Computed values

crystal	symmetry	functional	remark	volume [Å³/atom]	experiment
orthorhombic VW$_3$C$_4$	No. 42	PET-OMat-S (machine-learned potential)	-	10.2	-
tetragonal ScHf$_4$Rh$_5$	No. 123	PET-MAD-S 1.6 (machine-learned potential)	-	17.3	-
Ti4Cu3	P6/mmm	r2SCAN	-	14.4	-
TiTa3NbC4	Cm	r2SCAN	-	12.1	-
hexagonal Y$_3$NiGa$_3$Sn$_2$	No. 189	r2SCAN	-	21.6	-
cubic scandium monotelluride (ScTe)	No. 225	r2SCAN	-	25.6	ScTe (P63/mmc): volume 24.71 Å³/atom (293 K, diffraction)
orthorhombic TiRuNiPt	No. 47	PBEsol	-	13.2	-
ReAuGa2	Pmma	MACE-MPA-0 (machine-learned potential)	doubtful: it relaxed to a cell whose proportions differ from the given one's by over 8%	16.2	-
rhombohedral MgY$_4$Zn$_2$Al	No. 166	PBEsol	-	23.2	-
orthorhombic RbAgH$_2$Br$_4$	No. 23	HSE06	-	29.5	-
Pt5Se2S2	Pc	PBEsol	-	17.4	-
CuHg2BSe3S	P1	PET-MAD-S 1.6+D3(BJ) (machine-learned potential)	-	21.3	-